DFT results

Within PBEsol+SOC, CsF$_{6}$MgMnRb (space group No. 47) is found to have a largest on-site spin moment of 4.560 μ_B and a magnitude of the largest atomic orbital magnetic moment of 0.000 μ_B.

The (100) surface of InMnF3 (space group C2/m) (21.6 Å film) was studied in HISS (remark: not the ground state), where its largest on-site spin moment equals 4.416 μ_B.

Within PBEsol, the MoO$_{4}$Zr(110) surface (space group No. 141) (8.8 Å thick) is found to have a largest on-site spin moment of 1.355 μ_B.

Within mTASK, a substitutional gold impurity at the titanium site (AuTi) in ilmenite NiO$_{3}$Ti (1 out of 8) is found to have a largest on-site spin moment of 1.727 μ_B.

CaNi$_{2}$O$_{8}$P$_{2}$ (space group No. 148) was studied in r2SCAN, where its largest on-site spin moment equals 1.699 μ_B.

BaMnO$_{6}$Pt (space group No. 149) was studied in r2SCAN+rVV10, where its largest on-site spin moment equals 2.378 μ_B.

Within vdW-DF2, P substituting for O (4-fold site) in Ba4Ta2O9 (space group P63/m) (1 in 18) (remark: doubtful: differences from other cells or methods may come from unequal k-meshes, smearings or other settings) is found to have a largest on-site spin moment of 0.773 μ_B.

CuNiO$_{2}$ (space group No. 12) was studied in HSE06, where its largest on-site spin moment equals 1.309 μ_B.

The (11-20) surface of InCdTiCl6 (space group P312) (13.2 Å film) was studied in HSEsol, where its largest on-site spin moment equals 0.867 μ_B.

Within LDA, CaMnF5 (space group C2/c) (remark: not the ground state) is found to have a largest on-site spin moment of 3.837 μ_B.

Within r2SCAN, a neutral vacancy on the scandium sublattice (VSc) (site 2 of 2) in Al$_{2}$N$_{3}$Sc (space group No. 156) (supercell size: 48 atoms) is found to have a largest on-site spin moment of 0.528 μ_B.

Fe$_{12}$O$_{19}$Sr (space group No. 194) was studied in r2SCAN+rVV10, where its largest on-site spin moment equals 4.092 μ_B.

the GdOPZn(11-20) surface (space group No. 166) (5.8 Å thick) was studied in PBEsol, where its largest on-site spin moment equals 6.832 μ_B.

LiLa2FeO6 (space group R-3) was studied in PBEsol (remark: not the ground state), where its largest on-site spin moment equals 2.230 μ_B.

Cu3Nb2O8 (space group P-1) was studied in r2SCAN (remark: not the ground state), where its largest on-site spin moment equals 0.681 μ_B. Experiment gives it an ordered moment of 0.69 μB (triclinic, polar helicoidal magnetic phase, powder, for Cu, 1.6 K).

Within HSE06, NiO (space group No. 225) (remark: not the ground state) is found to have a largest on-site spin moment of 1.741 μ_B. Experimentally, NiO (Fm-3m) has an ordered moment of 2 μB (for Ni, bulk).